First-principles data

HSE06@PBE run on GaBN2 (P-62m), at 1 GPa finished: calculated energy band gap = 3.4 eV
PW91 run on niobium monophosphide (P6₃mc, hexagonal) finished: Fermi-surface average of vF = 2.554 10⁵ m/s
HSEsol run on Ba₂TiSnO₆ (P4/mmm, tetragonal), uniaxial strain ε = +2.4% along [001] (remark: doubtful: the step to a band edge, which was taken from another method's bands, may not hold here) finished: calculated energy band gap = 4.0 eV
r2SCAN run on SnHfSSe₃, atomically thin sheet finished: lowest zone-center optical phonon frequency (negative if imaginary) = 44.91 1/cm
GFN1-xTB (tight binding) run on In₃GaN₃As (Amm2, orthorhombic), under +4.5% shear between [001] and [100] finished: strain energy Es = 2.389 meV atom⁻¹, shear stress = 0.983 GPa
LDA run on titanium(III) nitride finished: electronic DOS in a window of about ±0.2 eV centered on the Fermi energy = 0.395 states/eV per atom, Fermi-surface average of vF = 7.407 10⁵ m/s
PBEsol run on wurtzite aluminium antimonide finished: volume per atom = 29 Å³ per atom; vs experiment: AlSb (F-43m): volume 28.86 Å³/atom (diffraction)
PBEsol run on YSc₂In₂N₅ (R3m, rhombohedral) finished: ΔEf = -1.1 eV/atom
BLYP+D3(BJ) run on ordered K₀.₅Na₀.₅H (P4/mmm, tetragonal), under +4.5% shear between [110] and [001] finished: calculated smallest valence-to-conduction band gap at the same k-point = 2.838 eV
PBEsol run on calcium monoselenide (Fm3̄m, cubic), cell parameters taken from PbSe finished: calculated smallest valence-to-conduction band gap at the same k-point = 2.716 eV; vs experiment: unstrained CaSe (Fm-3m): smallest direct gap 4.9 eV
rVV10 run on Sn₃CdO₄ (P4mm, tetragonal) finished: volume per atom = 19 Å³ per atom
PBEsol run on InGaPSb (P3m1, trigonal) finished: ρ_calc = 5.204 g/cm^3, mean nearest-neighbour (NN) spacing = 2.548 Å, lattice parameter along the a axis = 4.195 Å, c lattice constant = 7.061 Å, P-site bond length averaged over the 4 nearest neighbours = 2.510 Å